Tl3TaS4 (space group P-43n), no spin
functional: r2SCAN
V/N: 33.1 Å^3/atom
lab value: Tl3TaS4 (I-43m): volume 28.20 Å³/atom (diffraction)

OsRe$_2$WN (space group P6$_3$mc, No. 186)
functional: r2SCAN
ΔE$_f$: -0.17 eV/atom

CuY$_2$LiTe$_4$ (space group P3m1, No. 156)
functional: r2SCAN
clamped-ion permittivity ε$_∞$ computed with the r2SCAN functional: 8.15

AlOHF$_2$ (space group I4$_1$/amd, No. 141)
functional: r2SCAN+rVV10
computed energy gap: 6.18 eV

LuCsI$_2$Cl$_2$ (space group Cmcm, No. 63)
functional: r2SCAN+rVV10
V/N: 44.4 Å^3/atom

Au$_3$Rb$_3$Sb$_2$ (space group R-3m, No. 166)
functional: HSE06
computed energy gap: 1.54 eV

BiTeI (space group P3m1, No. 156)
functional: HSE06
computed smallest direct band-gap energy E$_g$,dir: 1.76 eV
lab value: BiTeI (P-3m1): band gap 0.38 eV

LuCl$_2$F (space group Immm, No. 71)
functional: optB86b-vdW
net magnetic moment μ: 0.00 μB/atom